{"compound": "ordered Al0.5In1.5B2Sb3As", "space_group": "Cm", "method": "rev-vdW-DF2", "volume [Å³ per atom]": 24}
{"compound": "sodium nickelate", "space_group": "P21/c", "observed": "NaNiO2 (monoclinic Jahn-Teller distorted layered structure, C2/m): ordered moment 1 μB (powder, for Ni, neutron diffraction)", "method": "HISS", "largest spin moment on one atom [μB]": 0.917}